Simulation summary

Sn2Ge3SSe4 (Cm), Sb substituting for Sn (next to 6 Se), 1 in 6
functional: PBEsol
remark: doubtful
substitution energy E<sub>sub</sub>: 0.91 eV

tetragonal Ti<sub>2</sub>GeO<sub>6</sub> (P4<sub>2</sub>/mnm)
functional: SevenNet-0+D3(BJ) (machine-learned potential)
atomic volume: 10.2 A^3/atom

Fe3Pd2 (P4/mmm)
functional: HISS
density of states within about 0.4 eV of the Fermi energy: 0.318 states/eV per atom
spin polarisation in the vicinity of the Fermi level: -42.18 %
maximum local spin moment: 3.547 Bohr magnetons

Ti2TaGe (P4/mmm), Pb substituting for Ge, 1 in 8
functional: optB88-vdW
density of states within about 0.4 eV of the Fermi energy: 0.852 states/eV per atom

monoclinic Li<sub>2</sub>PbGeS<sub>3</sub>Se (010) surface (Cm), 9.2 Å thick film
functional: HSE03
ionization potential (IP): 5.59 eV

CrNi5Zn4 (P4/mmm), (110) surface, 5.5 Å film
functional: r2SCAN
remark: doubtful: the cells may be in different spin or electronic states, so their differences needn't come from the stated change
surface energy: 1.81 J/m^2

monoclinic SrY<sub>2</sub>Ni<sub>4</sub>Ga<sub>2</sub> (C2/m)
functional: MACE-MPA-0 (machine-learned potential)
bulk modulus: 76 GPa

TaTiSi3C5 (Cm)
functional: PET-OMat-S (machine-learned potential)
E<sub>f</sub>: -0.06 eV per atom

α-lithium magnesium nitride (110) surface (F-43m), 7.0 Å thick film
functional: LDA
surface energy: 1.58 J/m^2

tetragonal Ca<sub>2</sub>Cu<sub>4</sub>GaSi<sub>3</sub> (P-4m2)
functional: HISS
density of states within about 0.4 eV of the Fermi energy: 0.327 states/eV per atom

tetragonal KInTe<sub>2</sub> (I4/mcm)
functional: LDA
atomic volume: 31.2 A^3/atom
experiment: volume 33.53 Å³/atom (diffraction)

orthorhombic Y<sub>2</sub>RuNiGa<sub>4</sub> (Amm2), Ta<sub>Y</sub> defect (next to 10 Ga and 3 Ni), sublattice concentration 1/8
functional: r²SCAN+SOC
density of states within about 0.4 eV of the Fermi energy: 0.558 states/eV per atom

tetragonal Pt<sub>2</sub>Cu (001) surface (I4/mmm), 16.7 Å thick film
functional: HSE06
remark: doubtful: it includes the strain energy of another functional's geometry
surface energy: 1.96 J/m^2

orthorhombic TaW<sub>5</sub>Mo<sub>2</sub> (Pbam), Va<sub>Ta</sub><sup>0</sup> defect, relative to the pure elements, supercell of 32 atoms
functional: HSE06
remark: doubtful: it includes the strain energy of another functional's geometry
formation energy: 5.53 eV

Ti2VSe6 (C2/m)
functional: HSE03
calculated band gap: 0.00 eV

tetragonal ScCo<sub>4</sub>Sb<sub>2</sub> (P4<sub>2</sub>/mnm)
functional: optPBE-vdW
density of states within about 0.4 eV of the Fermi energy: 1.237 states/eV per atom
spin polarisation in the vicinity of the Fermi level: -40.73 %
maximum local spin moment: 0.988 Bohr magnetons